{"formula": "FePt2Ni", "sg": "P4/mmm", "xc": "MACE-MPA-0 (machine-learned potential)", "energy of formation [eV/atom]": -0.18}
{"formula": "Ge₂SnN₄", "sg": "No. 11", "xc": "PBEsol", "energy of formation [eV/atom]": -0.08}
{"formula": "rhombohedral NbLiO₃", "sg": "No. 161", "xc": "PBE", "energy of formation [eV/atom]": -2.58, "lab value": "formation enthalpy -1342 kJ/mol, or -2.782 eV/atom (rhombohedral, powder, 298 K, oxide melt solution calorimetry with thermochemical cycle)"}
{"formula": "GaAl₂P₂As", "sg": "No. 156", "xc": "r²SCAN", "energy of formation [eV/atom]": -0.62}
{"formula": "Bi₂Sb₂Se₃S₃", "sg": "No. 6", "xc": "r²SCAN+D3(BJ)", "remark": "doubtful: it includes the strain energy of another functional's geometry", "energy of formation [eV/atom]": -0.37}
{"formula": "rock-salt SnAs", "sg": "Fm-3m", "xc": "RPBE+D3", "remark": "doubtful: it includes the strain energy of another functional's geometry", "energy of formation [eV/atom]": -0.06}
{"formula": "cesium selenide Cs₂Se₃", "sg": "No. 36", "xc": "PET-MAD-S 1.6 (machine-learned potential)", "energy of formation [eV/atom]": -1.01}
{"formula": "Sn₂Pb₅S₄Se₃", "sg": "No. 44", "xc": "PBEsol", "energy of formation [eV/atom]": -0.52}
{"formula": "tantalum niobium carbide Ta₂NbC₃", "sg": "No. 71", "xc": "LDA", "remark": "doubtful: it includes the strain energy of another functional's geometry", "energy of formation [eV/atom]": -0.66}
{"formula": "AlGaNP", "sg": "No. 156", "xc": "LDA", "remark": "doubtful: it includes the strain energy of another functional's geometry", "energy of formation [eV/atom]": -0.65}
{"formula": "beta-AlGaO₃", "xc": "PBEsol", "energy of formation [eV/atom]": -2.51}
{"formula": "Na₄SiGeO₆", "sg": "No. 8", "xc": "AM05", "energy of formation [eV/atom]": -2.05}
{"formula": "copper oxide Cu₂O", "sg": "No. 224", "xc": "PBE", "energy of formation [eV/atom]": -0.42, "lab value": "formation enthalpy -0.5825 eV/atom (cubic)"}
{"formula": "Ti₁₂BCSi₄", "sg": "No. 189", "xc": "LDA", "remark": "doubtful: it includes the strain energy of another functional's geometry", "energy of formation [eV/atom]": -0.72}
{"formula": "marcasite-type RuAs₂", "xc": "PET-MAD-S 1.6 (machine-learned potential)", "energy of formation [eV/atom]": -0.44}
{"formula": "ordered Sn₀.₅Si₀.₅C", "sg": "No. 156", "xc": "PBE", "energy of formation [eV/atom]": 0.42}
{"formula": "Sn2S2SeTe", "sg": "Cm", "case": "sheet, 1 layer", "xc": "rVV10", "energy of formation [eV/atom]": -0.19}
{"formula": "titanium tin sulfide TiSnS₄", "sg": "No. 74", "xc": "PBEsol", "energy of formation [eV/atom]": -0.82}
{"formula": "niobium vanadium arsenide Nb₅VAs₂", "sg": "No. 115", "xc": "r²SCAN", "energy of formation [eV/atom]": -0.41}
{"formula": "WSSe", "sg": "No. 164", "xc": "PET-OMat-S+D3(BJ) (machine-learned potential)", "energy of formation [eV/atom]": -0.75}
{"formula": "magnesium cadmium zinc oxide MgCd₂Zn₃O₆", "sg": "No. 8", "xc": "SevenNet-l3i5 (machine-learned potential)", "energy of formation [eV/atom]": -1.46}
{"formula": "Ru₃NiGeSi", "sg": "No. 31", "xc": "MACE-MPA-0 (machine-learned potential)", "energy of formation [eV/atom]": -0.28}
{"formula": "InAl₄As₃Sb₂", "sg": "No. 8", "xc": "LAK", "remark": "doubtful: it includes the strain energy of another functional's geometry", "energy of formation [eV/atom]": -0.39}
{"formula": "B6P", "sg": "R-3m", "xc": "PBE+D3(BJ)", "remark": "doubtful: it includes the strain energy of another functional's geometry", "energy of formation [eV/atom]": -0.30, "lab value": "formation enthalpy -129.7 kJ/mol (298 K, from white phosphorus; uncertainty up to 25 kcal/mol; assumed Debye temperature used, vapour equilibrium)"}
{"formula": "Zr₅HfN₆O₃", "sg": "No. 8", "xc": "MACE-MPA-0+D3(BJ) (machine-learned potential)", "energy of formation [eV/atom]": -2.20}
{"formula": "rubidium lanthanum oxide RbLaO₂", "sg": "No. 166", "xc": "PBE+D3", "remark": "doubtful: it includes the strain energy of another functional's geometry", "energy of formation [eV/atom]": -2.63}
{"formula": "lanthanum iridium arsenide LaIr₂As₂", "sg": "No. 129", "xc": "PBE", "energy of formation [eV/atom]": -0.77}
{"formula": "BiBa₂SbO₄Cl₂", "sg": "No. 38", "xc": "WC", "energy of formation [eV/atom]": -2.10}
{"formula": "Ni₂Cu₃Ag intermetallic", "sg": "No. 38", "xc": "PBEsol", "energy of formation [eV/atom]": 0.10}
{"formula": "molybdenum rhenium sulfide MoReS₄", "sg": "No. 8", "case": "2D form, 1-layer-thick film", "xc": "optB86b-vdW", "remark": "doubtful: it includes the strain energy of another functional's geometry", "energy of formation [eV/atom]": -0.67}
{"formula": "FeB-type TiSi", "sg": "No. 62", "xc": "r²SCAN", "energy of formation [eV/atom]": -0.80, "lab value": "formation enthalpy -39.2 kcal/mol (298 K)"}
{"formula": "Al₂CS", "sg": "No. 166", "xc": "PBE+D4", "remark": "doubtful: it includes the strain energy of another functional's geometry", "energy of formation [eV/atom]": -0.54}